First-principles data

r2SCAN predicts that NiCuAl<sub>3</sub> (space group P-3m1, trigonal) has a calculated band gap of 0.00 eV.
HSE06 predicts that cubic HfO2 (space group Fm-3m) has a calculated band gap of 5.41 eV. Experiment gives HfO2 (monoclinic, P21/c) a band gap of 5.8 eV.
HSE06 gives LuBN<sub>2</sub> (space group R-3c, rhombohedral) a calculated band gap of 3.72 eV.
r2SCAN predicts that Ta<sub>4</sub>OsC<sub>3</sub> (space group P6<sub>3</sub>/mmc, hexagonal) has a calculated band gap of 0.00 eV.
HSE06 predicts that NaLi2LuF6 (space group R3) has a calculated band gap of 9.24 eV.
r2SCAN predicts that BiMgCdInO6 (space group R3) has a calculated band gap of 1.08 eV.
HSE06 predicts that WO3 (space group Pnma) has a calculated band gap of 2.61 eV. Experiment gives WO3 (P21/c) a band gap of 2.8 eV (approximate).
HSE06 gives BaCuAlSi<sub>2</sub>S<sub>7</sub> (space group P3<sub>1</sub>, trigonal) a calculated band gap of 2.75 eV.
HSE06 predicts that CuZn<sub>2</sub>GaO<sub>4</sub> (space group Pmn2<sub>1</sub>, orthorhombic) has a calculated band gap of 1.22 eV.
r2SCAN gives Hf7CuAl (space group Cmmm) a calculated band gap of 0.00 eV.
r2SCAN predicts that corundum-type Ti2O3 (space group R-3c) has a calculated band gap of 0.00 eV. As measured, Ti2O3 (R-3c) has a band gap of 0.1 eV (corundum, earlier experiment).
HSE06 gives wurtzite AlN (space group P63mc) a calculated band gap of 5.65 eV. In the lab, it shows a band gap of 6.2 eV (2H, direct).
HSE06 gives Hg4Al2GeTe5Br8 (space group I-4) a calculated band gap of 1.05 eV.
r2SCAN gives Ho<sub>2</sub>RuPt (space group Fm-3m, cubic) (remark: 4f levels left out) a calculated band gap of 0.00 eV.
r2SCAN predicts that Ta2CoB3 (space group P6/mmm) has a calculated band gap of 0.00 eV.
HSE06 gives alumotantite (AlTaO<sub>4</sub>) a calculated band gap of 4.99 eV.
r2SCAN predicts that Ba2BeSi2O7 (space group P-421m) has a calculated band gap of 5.34 eV.
HSE06 predicts that Tl3Cd8In2Te5F11 (space group P-4m2) has a calculated band gap of 1.45 eV.
HSE06 gives SrLa<sub>5</sub>Ga<sub>5</sub>SiO<sub>18</sub> (space group P3, trigonal) a calculated band gap of 5.34 eV.
r2SCAN predicts that BeZn2P2 (space group P42/nmc) has a calculated band gap of 1.08 eV.
HSE06 gives Mg(BF<sub>4</sub>)<sub>2</sub> (space group P4/nnc, tetragonal) a calculated band gap of 10.43 eV.
r2SCAN gives ZrTiW8 (space group P4/m) a calculated band gap of 0.00 eV.
HSE06 predicts that In<sub>4</sub>GaN<sub>5</sub> (space group P2<sub>1</sub>, monoclinic) has a calculated band gap of 0.94 eV. Measurements on Ga0.2In0.8N (alloy, P63mc) find a band gap of 0.98 eV (film, 10 K, photoluminescence).
HSE06 predicts that Zn<sub>2</sub>MnO<sub>3</sub> (space group Cmc2<sub>1</sub>, orthorhombic) has a calculated band gap of 1.99 eV.
r2SCAN predicts that TaVB<sub>3</sub> (space group Cmcm, orthorhombic) has a calculated band gap of 0.00 eV.
r2SCAN predicts that Ca<sub>2</sub>Pt<sub>5</sub>Be<sub>4</sub> (space group Fmmm, orthorhombic) has a calculated band gap of 0.00 eV.
DD-r2SCANH predicts that B<sub>4</sub>C (space group Cm, monoclinic) has a calculated band gap of 4.06 eV. In the lab, B4C (R-3m) shows a band gap of 2.09 eV (optical measurements).
HSE06 predicts that Na2AlSi3ON5 (space group Pc) has a calculated band gap of 5.16 eV.
r2SCAN gives MnSc<sub>3</sub>N<sub>4</sub> (space group Pm-3m, cubic) a calculated band gap of 0.00 eV.
r2SCAN predicts that InSnTe<sub>2</sub> (space group P4/mmm, tetragonal) has a calculated band gap of 0.00 eV.
HSE06 gives Pb3Cd4Te5F4 (space group P-4m2) a calculated band gap of 1.93 eV.
r2SCAN predicts that SrAlGeN<sub>3</sub> (space group P2<sub>1</sub>, monoclinic) has a calculated band gap of 3.41 eV.